First-principles data

hexagonal cesium cadmium tribromide(101̄0) surface, 19.8 Å thin film | PBE0@PBE | calculated minimum vertical band gap 4.879 eV; vs observed: bulk CsCdBr3 (P63/mmc): optical gap = 4.1 eV (experimental value quoted from earlier work)
Ga2AlN3 in P3m1 | HSE06@PBE | calculated minimum vertical band gap 3.631 eV; vs observed: Ga2AlN3 (alloy, P63mc): band gap = 4.09 eV (film, photoluminescence peak)
InAlAs2 in P3m1 | HSEsol | calculated minimum vertical band gap 1.261 eV
ordered In₀.₅Ga₀.₅P in P3m1, #156 | HSE06@PBE | calculated minimum vertical band gap 1.412 eV; vs observed: In0.5Ga0.5P (alloy, F-43m): band gap = 1.9 eV (295 K)
tin(II) oxide in Pnma, #62, freestanding sheet, 1-layer-thick film | optB88-vdW | calculated minimum vertical band gap 2.982 eV; vs observed: bulk SnO (P4/nmm): smallest direct gap = 2.27 eV
Hg₂ZnTe₃, film, in (010) orientation,, parent-cubic {110} orientation, thickness of about 13 Å, with replacement of the outermost tellurium by sulfur | r2SCAN+D3(BJ)-ATM | calculated minimum vertical band gap 0.539 eV
WSSe in R3m, #160 | HSE06 hybrid DFT | calculated minimum vertical band gap 2.304 eV; vs observed: WSSe (alloy, P63/mmc): optical gap = 1.77 eV (1 layer, micro-photoluminescence peak)
LiH in Fm-3m, (110) surface, 14.1 Å film | PBE+D3 | calculated minimum vertical band gap 3.027 eV
SrCaTi2O6, (100) film, about 8 Å thick | GGA-PBE | calculated minimum vertical band gap 2.431 eV
ordered SrSe₀.₅S₀.₅ in P4/mmm, #123 | HSE06@PBE | calculated minimum vertical band gap 3.323 eV
ordered Sn₀.₅Ge₀.₅O₂ in P2₁/c, #14 | HSE06@PBE | calculated minimum vertical band gap 2.579 eV
thortveitite-type indium pyrosilicate(110) surface, 5.2 Å thin film | GGA-PBEsol | calculated minimum vertical band gap 1.823 eV
gallium orthotantalate in Pmc2₁, #26 | HSE06@PBE | calculated minimum vertical band gap 4.732 eV
insoluble anhydrite (anhydrous calcium sulfate), (100) slab, 3.5 Å thin film | r2SCAN meta-GGA | calculated minimum vertical band gap 5.878 eV
Zr2S2SeTe in Pm, sheet, 3 layers | r2SCAN+D3(BJ)-ATM | calculated minimum vertical band gap 0.312 eV
AlB3N3P in Cm, (010) surface, 7.0 Å film | HSE06@PBE | calculated minimum vertical band gap 2.136 eV
Hf₂ZrSSe₅ in Cm, #8 | rev-vdW-DF2 | calculated minimum vertical band gap 0.677 eV
ordered Mg₀.₂Cd₀.₄Zn₀.₄Te(112̄0) surface in R3m, #160, 6.7 Å thin film | HSE06 hybrid DFT | calculated minimum vertical band gap 2.579 eV
ordered In₀.₅Ga₀.₅As(100) surface in Pmn2₁, #31, 12.4 Å thin film | r2SCAN meta-GGA | calculated minimum vertical band gap 1.249 eV; vs observed: bulk In0.5Ga0.5As (alloy, F-43m): band gap = 0.81 eV
WS2 in P63/mmc, sheet, 3 layers | rev-vdW-DF2 | calculated minimum vertical band gap 1.838 eV; vs observed: bulk WS2 (P63/mmc): smallest direct gap = 2.0 eV (300 K, A exciton transition energy, exciton binding not added)
copper(I) gallium oxide(100) surface in Pna2₁, #33, 13.3 Å thin film | GGA-PBEsol | calculated minimum vertical band gap 0.330 eV; vs observed: CuGaO2 (Pna21): optical gap = 1.47 eV (at an unstated temperature, by diffuse reflectance, on a powder)
delta-CsPbI3 in Pnma | HSE06@PBE | calculated minimum vertical band gap 3.155 eV
diamond-cubic germanium(001) surface, hydrogen-terminated film, 5.8 Å thick | GGA-PBE | calculated minimum vertical band gap 1.718 eV
SrF2 in Pnma, (010) surface, 7.5 Å film | HSE06@PBE | calculated minimum vertical band gap 8.110 eV
lithium bismuthate(112̄0) surface in R3̄c, #167, 10.9 Å thin film | GGA-PBE (remark: doubtful: the gap is so narrow that the bands may be crossed or inverted) | calculated minimum vertical band gap 0.099 eV; vs observed: bulk LiBiO3 (Pccn): optical gap = 1.8 eV (diffuse reflectance)
BaCdPF(100) surface in P4/nmm, #129, 6.6 Å thin film | HSE06 hybrid DFT | calculated minimum vertical band gap 1.520 eV
ordered GaTe₀.₅Se₀.₅ in R3m, #160, freestanding sheet, 1-layer-thick film | PBEsol+D3(BJ) | calculated minimum vertical band gap 1.183 eV; vs observed: GaTe0.5Se0.5 (alloy, monoclinic, C2/m): band gap = 1.8 eV (nanostructure, photoluminescence)
ordered CsBr₀.₅Cl₀.₅ in R3̄m, #166 | LAK | calculated minimum vertical band gap 4.975 eV
Sr₂TiSnO₆ in I4/m, #87 | r2SCAN meta-GGA | calculated minimum vertical band gap 3.578 eV
ordered W₀.₅Mo₀.₅O₃ in Pm, #6 | HSE06@PBE | calculated minimum vertical band gap 3.982 eV
LaGaTe3 in P3m1 | HSE06 hybrid DFT | calculated minimum vertical band gap 0.730 eV
PbSiGe₂(100) surface in Pmn2₁, #31, 8.4 Å thin film | GGA-PBE | calculated minimum vertical band gap 0.312 eV